DFT results

A neutral Zn vacancy in Y3Zn2Ga [P4/mmm] (24-atom cell, from the pure elements) was studied in OFR2 (remark: doubtful: it includes the strain energy of another functional's geometry), where its E$_{form}$ equals 1.4 eV. Within r2SCAN+rVV10, Fe-site Ga (GaFe) in L10 FePt [P4/mmm] (1 in every 16 substituted) is found to have a density of states within about 0.4 eV of the Fermi energy of 0.582 states/eV per atom, a spin polarization near E$_F$ of -54.41 % and a highest spin moment of any atom of 3.328 Bohr magnetons. A 2D sheet of Zr$_6$S$_3$Se$_8$Cl (dopant pair: middle) was studied in DFT-PBEsol (remark: doubtful), where its total spin moment per cell equals 0.001 Bohr magnetons and its defect–defect interaction energy (negative if attractive) equals 0.212 eV. The (100) surface of RbKBi2O4 [C2] (16.3 Å film) was studied in DFT (LDA), where its E$_{vac}$ − E$_{CBM}$ equals 3.5 eV. Within PET-OMat-S (machine-learned potential), Ir [R$\bar{3}$m] is found to have a volume of 15 Å³ per atom. As measured, Ir (Fm-3m) has a volume of 14.15 Å³/atom (diffraction). Within DFT-r2SCAN, Mo substituting for Ti in ilmenite NiTiO3 [R-3] (7.14% Mo) (remark: not the ground state; doubtful) is found to have a lattice constant a of 5.028 Å, a lattice constant c of 13.76 Å, a mean dopant–neighbour distance over the 6 closest atoms of 2.014 Å and a lattice volume change on a per-atom basis of 0.347 %. Sr$_7$TaO$_8$ [Fmm2] (near configuration) was studied in OFR2 (remark: doubtful: it includes the strain energy of another functional's geometry), where its defect–defect interaction energy (negative if attractive) equals -1.089 eV. A 2D sheet of ordered WS$_{1.5}$Te$_{0.5}$ [C2/m] (2-layer) was studied in DFT (LDA), where its ionization potential (IP) equals 4.4 eV. Within DFT-PBEsol, Ru$_3$Co$_2$Ni$_2$ [Cm] is found to have a lattice constant a of 10.96 Å, a unit cell dimension b of 2.575 Å, a lattice constant c of 6.219 Å, a theoretical density of 10.96 g/cc, a mean nearest-neighbour (NN) spacing of 2.494 Å and a β angle of the conventional unit cell of 111.6 °. Within DFT-r2SCAN, the neutral Cr vacancy (VCr) in La$_2$CoCrO$_6$ [R$\bar{3}$] (supercell of 40 atoms) is found to have a total spin moment per cell of 6 Bohr magnetons and a highest spin moment of any atom of 2.348 Bohr magnetons. Within DFT-r2SCAN, the (110) surface of LaNiCu2 [P-1] (12.1 Å film) is found to have a calculated E$_g$ of 0.0 eV. Within r2SCAN+rVV10, the neutral Sr vacancy (VSr) in BaSr$_2$AlO [Pmmm] (supercell of 30 atoms) is found to have a density of states within about 0.4 eV of the Fermi energy of 0.682 states/eV per atom. Within DFT-PBEsol, ZnWSe$_4$ [Pnc2] is found to have a volume of 21 Å³ per atom. A 2D sheet of PtOF$_2$ [Pca2$_1$] (thickness 1 layer) was studied in HSE06+D3, where its energy of cleavage equals 0.2 J m⁻². The (100) facet of ordered SnSi$_{1.5}$Ge$_{1.5}$C [I$\bar{4}$m2] (7.5 Å thick) was studied in DFT-r2SCAN (remark: doubtful: it includes the strain energy of another functional's geometry), where its surface energy per unit area equals 1.1 J m⁻². Within r2SCAN+rVV10, Mg-site Sn (SnMg) (site 2 of 3) in Mg$_5$Sb [Cmmm] (1 in every 30 substituted) (remark: doubtful: it includes the strain energy of another functional's geometry) is found to have an energy of substitution of -0.2 eV. Within DFT-r2SCAN, YSO [Cmce] is found to have a volume of 17 Å³ per atom. The (110) facet of MnFeGa [I4mm] (7.3 Å thick) was studied in DFT-r2SCAN (remark: doubtful), where its surface energy per unit area equals 1.5 J m⁻². HfFe$_4$Ge$_2$ [P4$_2$/mnm] was studied in r2SCAN+rVV10, where its density of states within about 0.4 eV of the Fermi energy equals 0.661 states/eV per atom, its spin polarization near E$_F$ equals -35.33 % and its highest spin moment of any atom equals 2.617 Bohr magnetons. Within HSE12, the (001) facet of Ti$_2$Rh$_3$ [I4/mmm] (22.4 Å thick) is found to have a calculated E$_g$ of 0.0 eV. Within BEEF-vdW, the (11-20) surface of HfAuIn [P-6m2] (7.0 Å film) (remark: doubtful: it includes the strain energy of another functional's geometry) is found to have a surface energy per unit area of 1.2 J m⁻². Within vdW-DF2, a neutral Zn vacancy in ZnTiN2 [I-42d] (40-atom cell, from the pure elements) (remark: doubtful: it includes the strain energy of another functional's geometry) is found to have an E$_{form}$ of 4.6 eV. ordered Sn$_{0.25}$Ge$_{0.1875}$Si$_{0.5625}$ [Pm] was studied in DFT (LDA), where its calculated energy separation between the highest filled and lowest empty states equals 0.016 eV. Within DFT-PBEsol, the (100) surface of ZrCu2Si2 [I4/mmm] (9.3 Å film) is found to have a surface energy per unit area of 2.0 J m⁻².